Formula	Space group	Case	Method	Result
Mg₁₀Ni₅Sc₄O₂₁	C2/m, No. 12	-	HSE06 hybrid DFT	heat of formation -2.7 eV/atom
Zr4Pb3C3	R-3m	-	r2SCAN meta-GGA	density ρ 8.89 g/cm³; E_coh 6.09 eV/atom; DOS(EF) 0.282 per eV per atom
AgMg₃GaTe₅	C222₁, No. 20	hafnium atom occupying a gallium lattice site (Hf_{Ga})	the study of a defect in HSE06 (with r2SCAN+rVV10's lattice and size correction)	Hf donor level below the conduction band minimum (HSE06) 0.44 eV; HSE06 energy separation between the deepest defect level and the nearest band edge 0.44 eV
K₃YH₆	P2₁/c, No. 14	-	an estimate of Ce³⁺'s light (PBEsol ΔSCF and a learned potential's force constants)	predicted Stokes shift ΔS of the Ce³⁺ activator 0.31 eV; estimated bandwidth of each component of the Ce³⁺ emission doublet at 300 K 339 meV
BiNbO₅ (100) surface	P1̄, No. 2	-	r2SCAN meta-GGA	IP 7.9 eV
Ra3(AsO4)2	P-3	-	r2SCAN meta-GGA	heat of formation -2.3 eV/atom
YHf₂Re₆ (010) surface	Cmcm, No. 63	-	r2SCAN meta-GGA	surface formation energy 2.7 J/m²
Ga2V4O9	P-3c1	(0001) surface	r2SCAN meta-GGA	surface formation energy 1.3 J/m²